Calculated properties

AlAu3Pd3Ni [C222] was studied in SevenNet-0 (machine-learned potential) (remark: doubtful: it relaxed to a cell whose proportions differ from the given one's by over 8%), where its transverse speed of sound in a polycrystal equals 1.393 km/s and its elastic Debye temperature equals 188.3 K.

Within PBEsol, Al3GaP4 [Pmm2] (biaxially strained by +1.5% in the (100) plane, cell otherwise fixed) is found to have a lowest optical phonon at the zone centre (negative if imaginary) of 102.3 cm⁻¹, a mean electronic relative permittivity of 8.983 and a long-wavelength refractive index (mean over directions) of 2.997.

Within LDA, PtSnNbS6 [P3m1] (remark: doubtful: it includes the strain energy of another functional's geometry) is found to have a formation energy of -0.71 eV/atom.

Within HSE06, GaIrLaSi [Cmcm] is found to have an elastic Debye temperature of 215.0 K.

Within PET-OMAD-S (machine-learned potential), Zn8Pt [I4/mmm] (remark: without LO-TO splitting) is found to have a highest zone-center phonon of 190 cm-1.

Within PBEsol, WNbB2 [Amm2] is found to have a density of states within about 0.2 eV of the Fermi level of 0.367 states/eV per atom and a mean Fermi velocity of 5.948 10⁵ m/s.

Within HSE06, GaMnAg2Se4 [C2] is found to have a calculated band gap of 0.00 eV.

Measurements on Sn2Ir (Fm-3m) find a volume of 21.22 Å³/atom (diffraction). Within vdW-DF-C09, Sn2Ir [Fm-3m] is found to have a volume of 21.8 Å³/atom.

Within MS0, Al8Sb7As [Fmm2] (remark: doubtful) is found to have an electron effective mass of 0.32 m_e.

Within LAK, Bi3O4I [P4/mmm] is found to have a formation energy of -1.34 eV/atom.

Sn2AgLiTe2F2 [P-4m2] was studied in PET-MAD-S 1.6 (machine-learned potential), where its volume equals 21.4 Å³/atom.

GaMn2Ti [P4/mmm] was studied in WC, where its volume equals 12.8 Å³/atom.